Crystal  Space group  System  Functional  Remark  Result  measured
CdSnCl6  R-3, No. 148  -  SevenNet-0+D3(BJ) (machine-learned potential)  -  lowest optical phonon at the zone centre (negative if imaginary) 59.98 cm⁻¹  -
NbZrN2  C2/m, No. 12  -  PET-OMat-S (machine-learned potential)  -  bulk modulus 257 GPa  -
Co4Ag3  R-3m, No. 166  -  DFT (PBEsol)  -  volume 13.2 Å³/atom  -
C4N5S3  P-1, No. 2  at 4.5 GPa  DFT-LDA  -  density of states within about 0.4 eV of the Fermi level 0.147 states/eV per atom  -
RbAgC2  P4_2/mmc, No. 131  -  PBEsol+D3  -  energy of formation 0.51 eV/atom  -
ScGe2BiTe5  P3m1, No. 156  -2% biaxial strain parallel to (0001)  rev-vdW-DF2  -  volume 29.0 Å³/atom  -
Zn2In2S2Se3  P-3m1, No. 164  -  PET-MAD-S 1.6+D3(BJ) (machine-learned potential)  -  elastic constant C44 9.82 GPa; Poisson's ratio (Hill average) 0.330  -
Zr2TaGe6  C222, No. 21  -  r2SCAN meta-GGA  -  energy of formation -0.42 eV/atom  -
TiMnSb  P4/nmm, No. 129  -  WC  doubtful: it includes the strain energy of another functional's geometry  energy of formation -0.30 eV/atom  -
CaC2  I4/mmm  +4.5% biaxial strain in the (001) plane  optB88-vdW  -  volume 17.2 Å³/atom  unstrained CaC2 (P-1): volume 16.32 Å³/atom (diffraction)
Co2Cu5Ni5  C2/m  +0.75% biaxial strain in the (001) plane  r2SCAN meta-GGA  -  net moment 0.54 μB/atom  -
ordered CaZr0.5Ti0.5O3  P4/mmm, No. 123  -  DFT-LDA  -  volume 12.2 Å³/atom  -
LiC2Se2  C2/m, No. 12  -  r²SCAN0  -  volume 21.1 Å³/atom  -
Fr3KBr4  Cmmm, No. 65  -  HSE06 hybrid DFT  -  energy of formation -1.88 eV/atom  -
Nb4AgAlC2  P-6m2  -  optB88-vdW  doubtful: it includes the strain energy of another functional's geometry  energy of formation -0.43 eV/atom  -
C12H9NOS2  P2_1/c, No. 14  at 1 GPa  DD-r²SCANH  -  calculated band gap 4.34 eV  -